Calculated properties

Sn5CdO6 (Cm) was studied in DFT (PBE), where its mean electron mass equals 0.57 m_e.
Within PBE+D3(BJ), Sb2Te2ClI (P3m1) is found to have a mean electron mass of 0.19 m_e.
TaMoS4 (P-6m2) (-2% biaxial strain in the (0001) plane) was studied in PBE+D3(BJ), where its strain normal to the (0001) plane equals 0.529 %.
h-boron nitride (ε_biax = -1.5% in the (0001) plane) was studied in r²SCAN+rVV10, where its volume equals 8.6 Å³/atom. As measured, unstrained BN (P63/mmc) has a volume of 9.04 Å³/atom (diffraction).